Computed values

Within PET-OMat-S (machine-learned potential), WTa2 (P-3m1) is found to have an E_f of -0.06 eV per atom.
Within PET-OMAD-S (machine-learned potential), GaB4P5 (Cm) is found to have an E_f of -0.33 eV per atom.
Within PET-OMAD-S (machine-learned potential), W5GeSi9 (Imm2) is found to have an E_f of -0.40 eV per atom.
Within WC, ZrSiO4 (Pmc21) (remark: doubtful: it includes the strain energy of another functional's geometry) is found to have an E_f of -3.02 eV per atom. Experiment gives ZrSiO4 (phase not stated) a formation enthalpy of -2036 kJ/mol, or -3.517 eV/atom (298 K).
Within PBEsol, TaNiAl2 (I-4m2) is found to have an E_f of -0.21 eV per atom.
Within r2SCAN, BaSrHf2O6 (P4/mmm) (remark: doubtful: it includes the strain energy of another functional's geometry) is found to have an E_f of -3.72 eV per atom.
Within LDA, Cd3BiPAs2 (P-6m2) is found to have an E_f of 0.17 eV per atom.
GdTlSeTe (R3m) was studied in r2SCAN (remark: doubtful: it includes the strain energy of another functional's geometry), where its E_f equals -1.40 eV per atom.
MoNb (P4/mmm) was studied in LDA, where its E_f equals 0.20 eV per atom.
TaReS4 (P-6m2) was studied in PBE (remark: doubtful: it includes the strain energy of another functional's geometry), where its E_f equals -0.75 eV per atom.
Within PET-OMAD-S (machine-learned potential), LiSb2 (Pa-3) is found to have an E_f of 0.05 eV per atom.
Within AM05, AlNi (R-3m) is found to have an E_f of -0.42 eV per atom. Measurements on AlNi (B2, Pm-3m) find a formation enthalpy of -0.61 eV/atom.
B2 HfRu was studied in PET-MAD-S 1.6 (machine-learned potential), where its E_f equals -0.88 eV per atom. As measured, it has a formation enthalpy of -183.6 kJ/mol (calorimetry).
Within SCAN, WCoCuAl (Pmm2) (remark: doubtful: it includes the strain energy of another functional's geometry) is found to have an E_f of 0.05 eV per atom.
Within PBE, Cr3Au9B5 (Amm2) is found to have an E_f of 0.43 eV per atom.
HfNiSi4 (P2/c) was studied in PBEsol, where its E_f equals -0.33 eV per atom.
Zn4GeSi3As8 (P-4) was studied in r2SCAN (remark: doubtful: it includes the strain energy of another functional's geometry), where its E_f equals -0.26 eV per atom.
Within PET-OMAD-S (machine-learned potential), Hf2ZrNbN4 (Cmmm) is found to have an E_f of -1.76 eV per atom.
Within RPBE, In2NSb (P-4m2) (remark: doubtful: it includes the strain energy of another functional's geometry) is found to have an E_f of 0.34 eV per atom.
Within SevenNet-l3i5 (machine-learned potential), Ru4SiGe (P-6m2) is found to have an E_f of -0.18 eV per atom.
Ta2NbW2C5 (C2/m) was studied in r2SCAN, where its E_f equals -0.34 eV per atom.
B3Al2As5 (C2) was studied in r2SCAN, where its E_f equals -0.16 eV per atom.
Ga3AlO6 (R3) was studied in rSCAN (remark: doubtful: it includes the strain energy of another functional's geometry), where its E_f equals -2.38 eV per atom.
K2SnGeO4 (C2) was studied in SevenNet-0 (machine-learned potential), where its E_f equals -1.63 eV per atom.
Within LDA, PdPtBr4 (Pc) is found to have an E_f of -0.59 eV per atom.
Within r2SCAN, SrSn2 (P6/mmm) is found to have an E_f of -0.47 eV per atom.
AlB5N5P (Cm) was studied in PET-OMat-S+D3(BJ) (machine-learned potential), where its E_f equals -0.94 eV per atom.
V4NbC5 (I4/mmm) was studied in PBE, where its E_f equals -0.47 eV per atom.
SrZrC2I2 (Cm) was studied in r²SCAN+rVV10 (remark: doubtful: it includes the strain energy of another functional's geometry), where its E_f equals -0.92 eV per atom.
Within PBEsol+D3(BJ), KCdBi (P4/nmm) is found to have an E_f of -0.32 eV per atom.
Within PBE+D3(BJ), Hg2SSe (P3m1) is found to have an E_f of -0.19 eV per atom.
Within PBEsol+D3(BJ), Sb2SSeI2 (Pmn21) (remark: doubtful: it includes the strain energy of another functional's geometry) is found to have an E_f of -0.63 eV per atom.